Calculated properties

CsScTe₂ (P6₃/mmc, no. 194) was studied in DFT-PBEsol (remark: without LO-TO splitting), where its ω_max(Γ) equals 241 1/cm. MgHg₂Zn₃Te₆ (P3m1, no. 156) (uniaxial strain ε = -1.2% along [0001]) was studied in DFT-HSE06 (remark: without LO-TO splitting), where its ω_max(Γ) equals 277 1/cm. TiRu₂ (Fd-3m, no. 227) was studied in AM05 (remark: without LO-TO splitting), where its ω_max(Γ) equals 330 1/cm. Within r2SCAN+D3(BJ)-ATM, YAgO2 (C2/m) (remark: without LO-TO splitting) is found to have an ω_max(Γ) of 615 1/cm. cubic inverse perovskite Ca₃GeO was studied in DFT-PBEsol (remark: without LO-TO splitting), where its ω_max(Γ) equals 342 1/cm. Pb₂MgS₃ (P-3m1, no. 164) was studied in DFT-HSE06 (remark: without LO-TO splitting), where its ω_max(Γ) equals 287 1/cm. YMoN₃ (Cmcm, no. 63) was studied in PET-OMAD-S (machine-learned potential) (remark: without LO-TO splitting), where its ω_max(Γ) equals 921 1/cm. Ti₂BN (Cmcm, no. 63) (applied [100]–[010] shear of +1.5%) was studied in PET-OMat-S (machine-learned potential) (remark: without LO-TO splitting), where its ω_max(Γ) equals 820 1/cm. Within DFT-r2SCAN, K₅BrI₄ (I4/mmm, no. 139) (remark: without LO-TO splitting) is found to have an ω_max(Γ) of 140 1/cm. Within DFT-r2SCAN, CGe₃Si (Imm2, no. 44) (remark: without LO-TO splitting) is found to have an ω_max(Γ) of 577 1/cm. Within DFT-PBEsol, InAl₂P₃ (I-4m2, no. 119) (uniaxial strain ε = +2% along [001]) (remark: without LO-TO splitting) is found to have an ω_max(Γ) of 430 1/cm. rock-salt ZnO (+1% uniaxial deformation along [001], cell otherwise fixed) was studied in DFT-PBEsol (remark: without LO-TO splitting), where its ω_max(Γ) equals 237 1/cm. Experimentally, unstrained ZnO (P63mc) has a highest zone-centre phonon of 551.7 cm⁻¹ (single crystal, 10 K, inelastic neutron scattering).